| Compound | Space group | System | Method | Remark | Result | lab value |
|---|---|---|---|---|---|---|
| MgHgS2 | Pna21 | (100) surface, 14.2 Å film | optB86b-vdW | - | conduction band minimum below the vacuum level 4.56 eV | - |
| WSiC2(11-20) surface | R3m | 7.7 Å thick layer | LDA | - | density of states within about 0.2 eV of the Fermi energy 0.401 states/eV per atom | - |
| ZrInTe(100) surface | I4/mmm | 6.0 Å thick layer | HSE06 | doubtful | density of states within about 0.2 eV of the Fermi energy 0.549 states/eV per atom | - |
| Hf4ZrCu(110) surface | P4/mmm | 8.8 Å thick layer | GGA-PBEsol | - | surface energy per unit area 1.84 J/m^2 | - |
| MnGe | P213 | - | r²SCAN | - | total magnetic moment per atom 1.26 μ_B/atom | saturation moment per atom 1 μB (cubic B20 (FeSi type), ceramic, high-field magnetisation) |
| wolframite-type magnesium tungsten oxide | P2/c | Rh_Mg, site fraction 1/4 | vdW-DF-cx | doubtful: it includes the strain energy of another functional's geometry | energy of substitution 6.00 eV | - |
| Ti2GaGe3 | Amm2 | - | r²SCAN | - | heat of formation -0.46 eV atom⁻¹ | - |
| MnFeAl2(110) surface | Fm-3m | 4.1 Å thick layer | LDA | - | electron work function 4.58 eV | - |
| TlCuBiCl6 | C2 | neutral Cl interstitial, 27-atom cell | r²SCANh | - | calculated width of the largest electronic gap close to EF 2.258 eV; total spin moment per cell 2 Bohr magnetons; max. atomic spin moment ms 0.618 Bohr magnetons | - |
| Ti3PtC2 | P63/mmc | neutral V_Ti (3-fold site), 48-site supercell, all Δμ = 0 relative to the elemental phases | r²SCAN+SOC | - | formation enthalpy 4.99 eV | - |
| Ta2NiS4 | P-3m1 | freestanding sheet, 2 ML | rVV10 | doubtful | areal magnetocrystalline anisotropy energy density of the film (easy axis positive) -0.696 mJ/m² | - |
| CaPtP | P63/mmc | - | GGA-PBEsol | without LO-TO splitting | highest optical phonon frequency at Γ 346 cm-1 | - |
| Y6Rh5Ga | C2/m | - | r²SCAN+D3(BJ) | - | density of states within about 0.4 eV of the Fermi energy 0.516 states/eV per atom | - |
| RuCoNi(100) surface | C2/m | 5.2 Å thick layer | HSE06 | doubtful | electron work function 3.79 eV | - |
| Ba2Au3InGa4 | P-4m2 | neutral Ga_Au (5-fold site), simulation box of 30 atoms | r²SCAN+SOC | - | density of states within about 0.4 eV of the Fermi energy 0.441 states/eV per atom | - |
| MgHg4STe4 | Imm2 | (100) surface, 9.1 Å film | r²SCAN | - | mean nearest-neighbour (NN) spacing 2.682 Å; film thickness t from the outermost nuclear positions 8.252 Å; shortest interatomic contact 2.394 Å | - |
| Ni3Al2 | Fdd2 | Co substituting for Ni (site 1 of 2), 1 in 18 | r²SCAN+rVV10 | - | energy of substitution 0.79 eV | - |
| SnGeSi14C4 | Pm | - | rSCAN | - | density of states within about 0.4 eV of the Fermi energy 0.060 states/eV per atom | - |
| NbPtGe | P21/m | - | MACE-MPA-0 (machine-learned potential) | - | G_VRH 65.89 GPa; E_VRH 179.3 GPa; Poisson's ratio νH in the Hill approximation 0.360; polycrystalline P-wave velocity 4.938 km/s; polycrystalline transverse sound velocity 2.308 km/s; Debye characteristic temperature from elastic data 306.1 K | - |
| Ba2Zn4Si3GeO14 | Pm | - | MACE-MPA-0 (machine-learned potential) | - | bulk modulus 87 GPa | - |
| LaYLu4N6 | C2 | - | PET-MAD-S 1.6 (machine-learned potential) | - | G_VRH 126.4 GPa; E_VRH 296.6 GPa; ω_max(Γ) of the simulation cell 580.1 cm-1; Poisson's ratio νH in the Hill approximation 0.173; polycrystalline P-wave velocity 5.702 km/s; polycrystalline transverse sound velocity 3.584 km/s | - |
| MnFe4PtNi4(110) surface | P4mm | 7.2 Å thick layer | BEEF-vdW | - | density of states within about 0.2 eV of the Fermi energy 1.020 states/eV per atom; spin polarization ratio near the Fermi energy -58.76 %; max. atomic spin moment ms 3.969 Bohr magnetons | - |
| palladium ditelluride (PdTe2) | P-3m1 | I_Te, dopant: I, 8.33% | r²SCAN+SOC | - | density of states within about 0.4 eV of the Fermi energy 0.487 states/eV per atom | - |
| ordered In0.5Al0.5Sb(11-20) surface | R3m | 11.2 Å thick layer | HSE06@PBE | - | valence band maximum below the vacuum level 4.96 eV | - |
| InBi4Te7 | P-3m1 | neutral V_Te (site 3 of 4), 36-site supercell, all Δμ = 0 relative to the elemental phases | SevenNet-l3i5 (machine-learned potential) | doubtful: it includes the strain energy of another functional's geometry | formation enthalpy 1.19 eV | - |
| FeCoPt(100) surface | I4mm | 6.7 Å thick layer | r²SCAN | - | density of states within about 0.2 eV of the Fermi energy 0.711 states/eV per atom; spin polarization ratio near the Fermi energy -51.18 %; max. atomic spin moment ms 3.143 Bohr magnetons | - |
| Ru3CoRh2Al6 | Cmmm | - | r²SCAN | - | lattice parameter a 4.188 Å; unit cell dimension b 12.56 Å; cell parameter along the c axis 5.910 Å | - |
| cobalt metaborate (CoB2O4) | C2/c | Sb_Co, dopant: Sb, 12.5% | GGA-PBEsol | not the ground state; doubtful | calculated width of the largest electronic gap close to EF 0.424 eV | - |
| NbRu3(100) surface | I4/mmm | 5.8 Å thick layer | HSE03 | doubtful: it includes the strain energy of another functional's geometry | surface energy per unit area 3.02 J/m^2 | - |
| LiSr4B3N6 | Im-3m | - | HSE06 | - | calculated VBM–CBM gap 3.21 eV | - |
| ZrRh3Zn2 | P-3m1 | vanadium substitutional on Zr, site fraction 1/6 | mTASK | - | density of states within about 0.4 eV of the Fermi energy 0.339 states/eV per atom | - |
| GdCuGe(11-20) surface | P63/mmc | 4.2 Å thick layer | r²SCAN | - | total magnetic moment per atom 2.34 μ_B/atom | - |